Computed values

compound; symmetry; experiment; theory; formation energy [eV per atom]
Bi2Al4O9; Pbam; -; DFT-r2SCAN; -2.66
BiTeBr; P3m1; formation enthalpy = -127.2 kJ/mol (298 K, from decomposition vapour pressure data); HSE06+D3; -0.50
Li2PdAg intermetallic; I4/mmm; -; DFT-PBE; -0.35
Ag2GaSe2I; I-4m2; -; r2SCAN+rVV10; -0.38
LaCu2Ga2 intermetallic; I4/mmm; -; DFT-PBEsol; -0.44
Cs2NaSbS4; I-42m; -; r2SCAN+rVV10; -1.04
Os2Au3Al3; P4/mmm; -; DFT-r2SCAN; -0.38
KBr3; Pnma; -; r2SCAN+rVV10; -1.04
Ti4Mo3Zn intermetallic; Im-3m; -; DFT-r2SCAN; -0.09
Na3InAl2F12 (sodium indium aluminum fluoride); C2; -; DFT-r2SCAN; -3.33
TlGa(BO3)2; P312; -; DFT-r2SCAN; -1.96
ordered WSe1.5S0.5; P-6m2; -; optB86b-vdW; -0.63
KNaHg2F6; R3; -; r2SCAN+rVV10; -2.16
Na2MgGeS4; Pc; -; r2SCAN+rVV10; -1.15
BN; P-6m2; BN (hexagonal (graphite-like), P63/mmc): formation enthalpy = -254 kJ/mol, or -1.32 eV/atom; optB86b-vdW; -1.35
ReO2I2; I4/mmm; -; DFT-PBE; -0.89